We ran Boltzmann equation in PET-MAD, on a structure that the potential relaxed and DFT didn't on Rb4MgI3Br3 [R3c, #161] (temperature: 300) and found that its phonon ⟨Γ/ω⟩ at 300 K (MLIP, BTE) is 8.9 %.
When Li4Zn5Si3 [Pmm2] is calculated with r2SCAN+rVV10, the magnetization M is 0.00 Bohr magnetons per atom.
When NaInS2 (R-3m) is measured, the volume is 20.76 Å³/atom (diffraction). When NaInS2 [Pmc21, #26] is calculated with r2SCAN, the average volume per atom is 26.9 Å^3/atom.
Experiment gives As2Se3 (phase not stated) an electronic permittivity of 10.5 (along a, 300 K). When As2Se3 [R-3m, #166] is calculated with r2SCAN+rVV10 with independent particles and HSE06's gap, the high-frequency dielectric constant ε_∞ in the independent-particle approximation is 28.80, the spread in the absorption edge across light polarizations is 0.04 eV and the α(589 nm) is 71.35 per μm.
We ran r2SCAN+rVV10 on BaScInBr6 [P21, #4] and found that its ΔE_f is -1.89 eV atom⁻¹.
When Cu6SnWSe8 [F-43m, #216] is calculated with r2SCAN, the hole effective mass in the heaviest direction is 0.95 m₀, the VB1–VB2 splitting at the VBM is 0.00 eV, the smallest vertical gap to the next band up among states near the conduction band edge is 0.87 eV, the minimum energy spacing between the highest and second-highest valence bands near the band edge is 0.00 eV and the average effective mass of the heavier carrier is 0.95 m₀.
When Na2PtS2 [C2/m, #12] is calculated with r2SCAN+rVV10, the theoretical density is 5.02 g/cm³, the energy above the lowest-energy combination of other phases is -20 meV per atom and the energy of cohesion is 3.92 eV atom⁻¹.
We ran DD-r2SCANH with spin-orbit coupling on Cd(NO3)Br [P21, #4] and found that its calculated bandgap energy is 5.51 eV.
When Nb4CrGe3 [I4/mcm, #140] is calculated with r2SCAN, the maximum on-site magnetic moment is 2.80 Bohr magnetons, the spontaneous magnetization is 0.00 T, the magnitude of the spin polarisation P at the Fermi energy is 0.0 % and the E(lowest non-FM order) − E(FM) is -420 meV per magnetic atom.
We ran r2SCAN+D4 on GeNH [P-43m] and found that its average volume per atom is 14.3 Å^3/atom.
We ran PET-OMAD, anharmonic (SCPH), static frequency at 300 K (on a structure that the potential relaxed and DFT didn't) on AgCuI2 [P-4m2, #115] (temperature: 300) and found that its static ω(Γ) of the lowest optical branch at T = 300 K (SCPH, MLIP) is 34 cm⁻¹.
When K2NiF4-type Rb2ZnF4 is calculated with r2SCAN+rVV10, the total (electronic + ionic) dielectric constant is 6.2.